Simulation summary

We ran PET-OMAD-S+D3(BJ) (machine-learned potential) on tetradymite-type Sb2SeTe2 in R-3m (-1.6% biaxial strain in the (0001) plane) (remark: without LO-TO splitting) and found that its highest zone-center phonon is 182 cm⁻¹. Measurements on unstrained Sb2SeTe2 (rhombohedral tetradymite-type, R-3m) find a highest zone-centre phonon of 168 cm⁻¹ (300 K, polarised micro-Raman).
We ran vdW-DF on Ta4GeC3 in P-43m (remark: without LO-TO splitting) and found that its highest zone-center phonon is 649 cm⁻¹.
When V2Fe3CoGa2 in R3m is calculated with MACE-MPA-0 (machine-learned potential) (remark: without LO-TO splitting), the highest zone-center phonon is 264 cm⁻¹.
We ran DFT-PBE on HfMoN2 in P-6m2 (remark: without LO-TO splitting) and found that its highest zone-center phonon is 520 cm⁻¹.